crystal & symmetry & case & functional & result & measured \\
\hline
Hg2Zn3Se4Te & R3m & at 6 GPa & DFT-r2SCAN & V/N 24.3 Å³ per atom & - \\
Y5HfN6 & C2/m & at 10 GPa & MACE-MPA-0 (machine-learned potential) & V/N 13.4 Å³ per atom & - \\
Ca2Cd3Cu2 & C2/m & +0.8% biaxial strain in the (001) plane & PET-OMat-S (machine-learned potential) & total energy per atom referenced to zero strain 0.570 meV per atom; average in-plane normal stress (+ tensile, − compressive) 0.498 GPa & - \\
CaSn2S3 & P-3m1 & at 1.5 GPa & DFT-HSE06 & a 4.060 Å; unit cell dimension c 10.03 Å; crystallographic density D_x 4.336 g/cm^3; mean distance to the closest neighbouring atom 2.863 Å; distance from calcium to the closest atom in its first coordination shell 2.840 Å; longest Ca bond length in the first coordination shell 2.840 Å & - \\
TaMn2Ga & P4/mmm & +1.2% biaxial strain in the (001) plane & DFT-PBEsol & electronic density of states near the Fermi level (within about 0.2 eV) 0.703 states/eV per atom; avg. Fermi velocity v_F 2.328 10⁵ m/s; spin polarization near the Fermi level -70.49 %; largest local magnetic moment (spin contribution) 1.200 μ_B; E_MCA (positive: easy axis, negative: easy plane) 0.268 meV per atom; MAE per unit volume (positive for easy-axis anisotropy) 3.264 MJ/m³ & - \\
Hf2TiVO8 & Pmm2 & +1.6% uniaxial strain along [010], other dimensions held & DFT-PBEsol & calculated bandgap energy 0.00 eV & - \\
YWO4 & I4_1/a & - & PET-OMat-S (machine-learned potential) & V/N 12.7 Å³ per atom & - \\
Rb3NbO8 & I-42m & - & DFT-HSE06 & a 7.117 Å; unit cell dimension c 8.177 Å; crystallographic density D_x 3.827 g/cm^3; mean distance to the closest neighbouring atom 1.857 Å & a = 7.061, c = 8.063 Å (single crystal, single-crystal X-ray diffraction) \\
MgIn2 & I4/mmm & - & LDA (VWN) & electronic density of states near the Fermi level (within about 0.2 eV) 0.436 states/eV per atom; avg. Fermi velocity v_F 10.94 10⁵ m/s & - \\
Hg3Zn3S4Se2 & P3m1 & -1.5% uniaxial strain along [11-20] & Stillinger-Weber (force field) & V/N 23.2 Å³ per atom & - \\
MgZrHg & P4/nmm & on the lattice of MgZrZn & rSCAN & calculated bandgap energy 0.00 eV & - \\
Sc4RhAu2Ga & R-3m & - & MACE-MPA-0 (machine-learned potential) & V/N 18.9 Å³ per atom & - \\
Co3GeSi & Cmcm & - & PET-OMat-S (machine-learned potential) & E_f -0.21 eV atom⁻¹ & - \\
Sr4HgPb2 & R-3m & - & DFT-HSE06 & calculated bandgap energy 0.32 eV & - \\
WMoRu5Ir & C2 & - & DFT-HSE06 & electronic density of states near the Fermi level (within about 0.4 eV) 0.628 states/eV per atom & - \\
Bi5SnS5 & C2/m & - & DFT-r2SCAN & V/N 28.2 Å³ per atom & - \\